Computed values

Task: estimate the optB88-vdW result for a substitutional I impurity at the S site (next to 3 W) in WMoS$_{2}$Te$_{2}$ in P2$_{1}$/m (1-in-8 replacement).
Answer: density of states within about 0.4 eV of the Fermi level 0.378 states/eV per atom

Task: estimate the PBEsol+U result for SmRh2Si2 in Fmmm (remark: doubtful: the run may have ended in a false, metastable or unconverged electronic or spin state).
Answer: density of states within about 0.4 eV of the Fermi level 0.405 states/eV per atom and spin polarisation near the Fermi level 13.53 %

Task: estimate the MACE-MPA-0 (machine-learned potential) result for a neutral S vacancy (site 4 of 4) in Y$_{5}$S$_{7}$ in C2/m (supercell size: 36 atoms, chemical potential limit: S-rich).
Answer: formation energy 4.37 eV

Task: estimate the r2SCAN+rVV10 result for the (11-20) surface of Ti2CSb in R-3m (9.6 Å film).
Answer: work function 4.09 eV

Task: estimate the DFT-HSE06 result for a (11$\bar{2}$0) slab of Fe$_{2}$Co in P$\bar{3}$m1 (thickness t = 7.9 Å).
Answer: magnetic moment 2.59 μB per atom

Q: What does HISS give for a (10$\bar{1}$0) slab of La$_{2}$Pd$_{3}$Zn$_{6}$ in P$\bar{6}$2m (thickness t = 13.2 Å) (remark: doubtful)?
A: The density of states within about 0.2 eV of the Fermi level is 0.390 states/eV per atom.

Q: What does PBEsol+SOC give for Re substituting for Ag in AgBC4N4 in P-43m (1 in 4)?
A: The net spin moment of the cell is 2.091 μB, the largest spin moment on one atom is 0.960 μB and the largest orbital moment on one atom, in size is 0.393 μB.

Task: estimate the PBEsol+DMFT result for a (110) slab of MoMn$_{2}$Ga in P4/mmm (thickness t = 4.2 Å).
Answer: largest lasting moment of a d shell in the paramagnet 3.104 μB and largest instantaneous moment of a d shell 3.417 μB

Task: estimate the DFT-r2SCAN result for a (001) slab of SrLaAgSe$_{3}$ in P2$_{1}$/m (thickness t = 9.7 Å).
Answer: ionization energy 4.99 eV

Task: estimate the DFT (LDA) result for a substitutional Br impurity at the S site (next to 1 Cu and 3 Sc) in YSc$_{4}$CuS$_{8}$ in R3m (1-in-16 replacement) (remark: doubtful: it includes the strain energy of another functional's geometry).
Answer: substitution energy 0.09 eV

Task: estimate the DFT-r2SCAN result for W$_{3}$FeS$_{4}$ in P$\bar{1}$.
Answer: magnetic moment 0.50 μB per atom

Task: estimate the DFT-PBEsol result for HoVO$_{4}$ in I4$_{1}$/amd (remark: doubtful: the run may have ended in a false, metastable or unconverged electronic or spin state).
Answer: formation energy -2.97 eV per atom

Q: What does DFT-PBEsol give for HfTiSi$_{4}$ in F222?
A: The volume is 14.8 Å³ per atom.

Q: What does AM05 give for La$_{2}$In$_{2}$Zn$_{2}$TeSe$_{5}$ in Pm (remark: doubtful: it includes the strain energy of another functional's geometry)?
A: The energy of mixing from LaInZnTe3 and LaInZnSe3 in the P21/m structure is 6.272 meV/atom.

Task: estimate the DFT-r2SCAN result for Sc$_{3}$Pd$_{2}$Cu in P4/mmm.
Answer: density of states within about 0.2 eV of the Fermi level 0.621 states/eV per atom

Task: estimate the DFT-PBEsol result for Mg$_{2}$Ag$_{3}$In in Cmmm.
Answer: volume 18.1 Å³ per atom

Q: What does DFT-PBEsol give for Sn substituting for Mg in MgSc3Au2 in Pmc21 (1 in 4)?
A: The density of states within about 0.4 eV of the Fermi level is 0.710 states/eV per atom.

Q: What does rVV10 give for BiTaO$_{4}$ in P$\bar{1}$?
A: The computed widest gap near the Fermi level is 2.910 eV and the computed gap between filled and empty levels is 2.910 eV.
As measured, BiTaO4 (P-1) has a band gap of 2.77 eV (powder, UV-visible diffuse reflectance).

Q: What does DFT-r2SCAN give for Ba2TiSnO6 in P4/mmm?
A: The shear modulus (Hill average) is 108.8 GPa, the Young's modulus (Hill average) is 268.8 GPa, the elastic constant C11 is 320.1 GPa, the elastic constant C12 is 86.96 GPa, the elastic constant C13 is 102.1 GPa and the elastic constant C33 is 297.8 GPa.

Task: estimate the PET-OMat-S (machine-learned potential) result for a (11$\bar{2}$0) slab of CoAl in P3m1 (thickness t = 5.3 Å).
Answer: surface energy 1.65 J/m²

Q: What does DFT-HSE06 give for a neutral Zn vacancy (site 1 of 2) in Mg$_{3}$Zn$_{3}$S$_{5}$Se in Cm (36-atom supercell)?
A: The mean outward shift of the defect site's first shell of neighbours is -0.262 Å and the largest shift of a host atom is 0.941 Å.

Q: What does DFT-HSE06 give for a substitutional P impurity at the Te site (4-fold site) in CsGdZnTe$_{3}$ in Cmcm (1-in-18 replacement)?
A: The computed widest gap near the Fermi level is 1.551 eV, the net spin moment of the cell is 41 μB and the largest spin moment on one atom is 6.878 μB.
When undoped CsGdZnTe3 (Cmcm) is measured, the band gap is 2.13 eV (single crystal, single-crystal optical absorption).

Q: What does HSEsol give for a substitutional Sr impurity at the K site in RbKZnGe in Amm2 (1-in-8 replacement)?
A: The computed widest gap near the Fermi level is 0.319 eV, the net spin moment of the cell is 1 μB and the largest spin moment on one atom is 0.047 μB.

Q: What does r2SCANh+SOC give for BeZn3S4 in I-42m?
A: The computed widest gap near the Fermi level is 4.012 eV and the computed gap between filled and empty levels is 4.012 eV.